{"formula": "tetragonal AuCsCl3 perovskite", "sg": "No. 139", "expt.": "volume = 30.49 Å³/atom (diffraction)", "xc": "revTPSS", "volume [Å³/atom]": 31.1}
{"formula": "barium zinc tungstate", "sg": "No. 225", "expt.": "volume = 13.37 Å³/atom (diffraction)", "xc": "vdW-DF3-opt2", "volume [Å³/atom]": 13.4}